Crystal  Space group  Case  Method  Remark  Result  experiment
FePdNi  Imm2  -  PBEsol  -  density 10.00 g/cm³; mean distance to the nearest neighbour 2.527 Å; lattice constant a 2.627 Å; lattice constant b 3.501 Å; lattice constant c 7.978 Å; shortest distance from Pd to another atom 2.592 Å  -
Sn3SiS4Se4  P2/m, no. 10  lattice parameters set to Sn3GeS4Se4 values  GW (G0W0 from r2SCAN)  -  calculated band gap 1.6 eV  -
MoAu5  P-62m, no. 189  -  PBEsol+SOC  -  density of states within about 0.2 eV of the Fermi level 0.527 states/eV per atom; largest spin moment on one atom 0.684 μB; largest orbital moment on one atom, in size 0.010 μB  -
NaAlTe2  I-42d, no. 122  -  r2SCAN  -  hole mass (harmonic mean over directions) 0.515 m_e; shear modulus (Hill average) 7.91 GPa; Young's modulus (Hill average) 21.39 GPa; elastic constant C11 49.04 GPa; elastic constant C12 20.10 GPa  -
1T-vanadium diselenide  -  at 1 GPa  r2SCAN+D3(BJ)  -  density of states within about 0.2 eV of the Fermi level 0.519 states/eV per atom; mean Fermi velocity 1.796 10⁵ m/s; spin polarisation near the Fermi level 82.36 %; largest spin moment on one atom 1.308 μB  -
Cu2CdHfSe4  I-42m, no. 121  ε_[001] = +1%, uniaxial  HSE06  -  calculated band gap 2.0 eV  -
Nb2WMo4  Fmm2, no. 42  ε_[010] = +2.4%, uniaxial  PET-OMAD-S (machine-learned potential)  -  energy relative to the unstrained cell 5.265 meV/atom; uniaxial stress, positive in tension 4.511 GPa  -
LaScAl2O6  Imm2, no. 44  -1.6% (001) biaxial strain  r2SCAN  -  volume 10 Å³/atom  -
Na2MnSiSe4  P-4, no. 81  -0.5% (100) biaxial strain  HSE06  -  calculated band gap 2.9 eV  -
Mo4WAl  C2/m, no. 12  -1% (001) biaxial strain  SevenNet-l3i5 (machine-learned potential)  -  volume 16 Å³/atom  -
delta-AuSn  P63/mmc  -1.5% uniaxial strain along [0001]  LAK  doubtful  energy relative to the unstrained cell 1.464 meV/atom  -
ZnHfO3  Pnma  -  r2SCAN  -  density 8.644 g/cm³; mean distance to the nearest neighbour 2.021 Å; lattice constant a 5.392 Å; lattice constant b 7.836 Å; lattice constant c 5.308 Å; mean distance from the Hf site to its 6 nearest neighbours 2.079 Å  -
CdAlInS2Te2  C2, no. 5  -  PBEsol+D3(BJ)  doubtful  mean electron effective mass 0.19 m_e  -
Nb3Au2  I4/mmm, no. 139  ε_[001] = +1.5%, uniaxial  OFR2  -  volume 17 Å³/atom  unstrained Nb3Au2 (I4/mmm): volume = 17.34 Å³/atom (diffraction)
NdCuSn3  I4mm  -  PBEsol  not the ground state  net magnetic moment 0.7 μB/atom  -
iron palladium (FePd)  Pm-3m, no. 221  -  vdW-DF-cx  not the ground state  formation energy 0.1 eV/atom  -
CdTiN2  I-42d, no. 122  lattice parameters set to ZnTiN2 values  r2SCAN  -  hole mass (harmonic mean over directions) 0.752 m_e  -
C6H12O6Re2S2  P-1, no. 2  at 8 GPa  HSE06  doubtful  hole mass (harmonic mean over directions) 3.019 m_e  -
Sr2Cu2HgO2Se2  I4/mmm, no. 139  -  HSE06  doubtful: it includes the strain energy of another functional's geometry  formation energy -1.2 eV/atom  -
SrLi2Y3S6  C2/m, no. 12  -  PBEsol  -  formation energy -2.0 eV/atom  -
Ba2UPbO6  Fm-3m, no. 225  -  PBEsol+U  -  calculated smallest direct gap 2.256 eV  -
K7CuO4  Imm2  -  PBEsol  -  density of states within about 0.4 eV of the Fermi level 0.393 states/eV per atom  -
Zn2SiTe4  I-42m, no. 121  -  PBEsol  -  static dielectric constant 12  -
MoRu5Si4  P4/mmm  -  LDA  doubtful  density of states within about 0.2 eV of the Fermi level 0.269 states/eV per atom  -